We ran r²SCAN on hexagonal Cu1 Ge1 Y1 (P6_3/mmc) and found that its volume is 19.1 Å³ per atom. Experiment gives NaZr2(PO4)3 (R-3c) a volume of 14.15 Å³/atom (diffraction). When NASICON-type NaZr2(PO4)3 is calculated with r2SCAN+rVV10, the volume is 14.1 Å³ per atom. Measurements on NaBF4 (Cmcm) find a volume of 12.11 Å³/atom (diffraction). We ran HSE06 on ferruccite (NaBF4) (Cmcm) and found that its volume is 12.3 Å³ per atom. We ran r2SCAN+rVV10 on Cs3PtAu2 (P63/mmc) and found that its enthalpy of formation is -0.26 eV/atom. Experiment gives Ta2O5 (phase not stated) a band gap of 4.0 eV (n-type). We ran HSE06 on B-Ta2O5 (C2/c) and found that its calculated band gap is 4.73 eV. We ran r²SCAN on orthorhombic Be1 Ge1 Os1 (Fdd2) and found that its net magnetic moment μ is 0.00 μ_B/atom. When hexagonal Au1 S2 Ta1 (P-6m2) is calculated with r²SCAN, the enthalpy of formation is -0.90 eV/atom. When cubic Fe7 Ge6 Sc4 (Im-3m) is calculated with r²SCAN, the enthalpy of formation is -0.35 eV/atom. We ran r2SCAN+rVV10 on trigonal Na2 Nb3 O9 Rb1 (P3c1) and found that its net magnetic moment μ is 0.00 μ_B/atom. When orthorhombic H1 O3 Ta1 (Ima2) is calculated with r2SCAN+rVV10, the enthalpy of formation is -2.47 eV/atom. We ran the Bethe-Salpeter equation (on r2SCAN's bands, from G0W0's gap) on cubic As1 B1 F7 Rb1 (P2_13) (gap: G0W0) and found that its calculated excitation energy of the lowest bright exciton (using the G0W0 quasiparticle gap) is 8.12 eV. We ran PBE on PaRuGa2 (Cmcm) and found that its crystallographic density Dx is 10.58 g/cm3, its decomposition energy ΔEd (compound minus competing phases) is -3 meV per atom, its E_coh is 5.26 eV/atom and its DOS(EF) is 0.79 per eV per atom.